Ag4Ni3 (space group I4/mmm, no. 139) by LDA (VWN) (remark: doubtful: the run may have ended in a false, metastable or unconverged electronic or spin state) => density of states within about 0.2 eV of the Fermi level 1.127 states/eV per atom, largest spin moment on one atom 0.000 μB
ordered Sr0.5Ca0.5CuSb (space group P-3m1, no. 164) by WC (remark: doubtful) => density of states within about 0.2 eV of the Fermi level 0.068 states/eV per atom
As3I3ScV (space group Pm, no. 6) by PBE+D3(BJ) => density of states within about 0.2 eV of the Fermi level 0.465 states/eV per atom, spin polarisation near the Fermi level 67.45 %, largest spin moment on one atom 2.019 μB
B2 MgAu (space group Pm-3m), -1.5% biaxial strain in the (111) plane by DFT-PBE => density of states within about 0.2 eV of the Fermi level 0.287 states/eV per atom, mean Fermi velocity 13.37 10⁵ m/s, energy relative to the unstrained cell 4.303 meV/atom, mean in-plane stress, positive in tension -2.634 GPa
CdIn2O6Sn (space group P-6m2, no. 187), in the ZnIn2SnO6 lattice by DFT-PBE => density of states within about 0.2 eV of the Fermi level 0.091 states/eV per atom
Co (space group Fm-3m) by DFT-r2SCAN => density of states within about 0.2 eV of the Fermi level 0.646 states/eV per atom, mean Fermi velocity 5.394 10⁵ m/s, spin polarisation near the Fermi level -60.75 %, largest spin moment on one atom 1.875 μB [observed: Co (cubic close-packed (fcc), nanocrystalline, Fm-3m): ordered moment = 1.8 μB (film, 21.6 nm, for Co, 300 K, SQUID magnetometry)]
TeMoO6 (space group Pmm2) by DFT-r2SCAN (remark: doubtful) => density of states within about 0.2 eV of the Fermi level 0.062 states/eV per atom
Ta2VW3 (space group Cmmm) by rev-vdW-DF2 => density of states within about 0.2 eV of the Fermi level 0.736 states/eV per atom